DFT results

Ag2 Te1 (Cmce); DFT (PBEsol); isotropic aggregate V_S: 1.153 km/s; Debye characteristic temperature from elastic data: 137.8 K; vs expt.: Ag2 Te1 (α, monoclinic, P21/c): Debye temperature = 150 K (80 K)
Cu (Fm-3m); DFT (PBEsol); isotropic aggregate V_S: 2.512 km/s; Debye characteristic temperature from elastic data: 373.6 K; vs expt.: transverse speed of sound = 2325 m/s (fcc), Debye temperature = 320 K (fcc, 298 K, calorimetric)
ZnO (F-43m); PBEsol+D3; isotropic aggregate V_S: 1.790 km/s; Debye characteristic temperature from elastic data: 266.9 K; vs expt.: ZnO (wurtzite, P63mc): transverse speed of sound = 2945 m/s, Debye temperature = 416 K (calorimetric, low-temperature limit)
ordered Sn0.5Ge0.5 (P6_3mc); GFN1-xTB (tight binding); isotropic aggregate V_S: 1.998 km/s; Debye characteristic temperature from elastic data: 219.3 K
F4 Mg1 Ni1 (Cmmm); PBE+U; isotropic aggregate V_S: 3.244 km/s; Debye characteristic temperature from elastic data: 476.5 K
Al1 As1 In2 P2 (P3m1); DFT (PBEsol); isotropic aggregate V_S: 2.736 km/s; Debye characteristic temperature from elastic data: 312.7 K
C (R-3); Tersoff (force field) (remark: doubtful); isotropic aggregate V_S: 9.893 km/s; Debye characteristic temperature from elastic data: 1836 K; vs expt.: C (diamond, Fd-3m): transverse speed of sound = 12300 m/s, Debye temperature = 1860 K
ordered Sn0.1Si0.9 (I-4); DFT (PBEsol); isotropic aggregate V_S: 4.389 km/s; Debye characteristic temperature from elastic data: 523.1 K
Br1 Li1 (P6_3/mmc); PBE+D3(BJ); isotropic aggregate V_S: 2.419 km/s; Debye characteristic temperature from elastic data: 294.9 K; vs expt.: Br1 Li1 (Fm-3m): Debye temperature = 245 K; Br1 Li1 (NaCl structure, Fm-3m): transverse speed of sound = 2.072 km/s (polycrystal, derived from elastic constants and density, VRH average)
B1 O3 V1 (R-3c), constrained to the AlBO3 lattice; DFT (PBE); isotropic aggregate V_S: 4.998 km/s; Debye characteristic temperature from elastic data: 829.2 K
ordered Ge0.125Si0.875 (I-42m); DFT (PBE); isotropic aggregate V_S: 4.768 km/s; Debye characteristic temperature from elastic data: 570.6 K
wurtzite ZnSe (P63mc); PBE+D3(BJ); isotropic aggregate V_S: 2.247 km/s; Debye characteristic temperature from elastic data: 264.9 K; vs expt.: ZnSe (F-43m): transverse speed of sound = 2.46 km/s; ZnSe (cubic, F-43m): Debye temperature = 270 K (single crystal)
Pt1 W1 (P4/nmm); DFT (PBEsol); isotropic aggregate V_S: 2.286 km/s; Debye characteristic temperature from elastic data: 308.0 K
SnSi7C8 (P3m1); GFN1-xTB (tight binding); isotropic aggregate V_S: 5.830 km/s; Debye characteristic temperature from elastic data: 852.2 K
ordered Ga0.5Al0.5Sb (P-4m2); optB88-vdW; isotropic aggregate V_S: 2.502 km/s; Debye characteristic temperature from elastic data: 265.0 K
Ag1 Mg1 (Pm-3m), constrained to the YAg lattice; DFT (PBEsol) (remark: doubtful); isotropic aggregate V_S: 1.582 km/s
In2PAs (R3m); DFT (PBE); isotropic aggregate V_S: 2.367 km/s; Debye characteristic temperature from elastic data: 258.5 K
hexagonal close-packed Ir; DFT (PBE); isotropic aggregate V_S: 2.571 km/s; Debye characteristic temperature from elastic data: 350.7 K; vs expt.: Ir (Fm-3m): transverse speed of sound = 3042 m/s (polycrystal, 293 K); Ir (fcc, Fm-3m): Debye temperature = 425 K (0 K)
LiNbS2 (P-3m1); SevenNet-0 (machine-learned potential); isotropic aggregate V_S: 2.650 km/s; Debye characteristic temperature from elastic data: 350.6 K
rock-salt CsBr (Fm-3m); DFT (PBEsol); isotropic aggregate V_S: 1.225 km/s; Debye characteristic temperature from elastic data: 113.2 K; vs expt.: CsBr (CsCl structure, Pm-3m): Debye temperature = 149 K (298 K, from elastic constants); CsBr (CsCl type, Pm-3m): transverse speed of sound = 1.408 km/s (single crystal, 298 K, Hill average of single-crystal constants, ultrasonic pulse)
WZ GaAs; r2SCAN meta-GGA; isotropic aggregate V_S: 2.972 km/s; Debye characteristic temperature from elastic data: 346.2 K; vs expt.: GaAs (F-43m): transverse speed of sound = 3.35 km/s (single crystal, 300 K, piezoelectrically active shear mode); GaAs (cubic, F-43m): Debye temperature = 344 K
BaSrZrTiO6 (P42/m); rigid-ion Morse (force field) (remark: doubtful); isotropic aggregate V_S: 3.959 km/s; Debye characteristic temperature from elastic data: 552.4 K
monoclinic HfO2 (P2_1/c); DFT (PBEsol); isotropic aggregate V_S: 3.186 km/s; Debye characteristic temperature from elastic data: 471.1 K; vs expt.: Debye temperature = 484 K (polycrystal, from elastic constants, from sonic-resonance elastic moduli)
Al1 C1 Ta1 Zr1 (P3m1); MACE-MPA-0 (machine-learned potential); isotropic aggregate V_S: 3.324 km/s; Debye characteristic temperature from elastic data: 439.1 K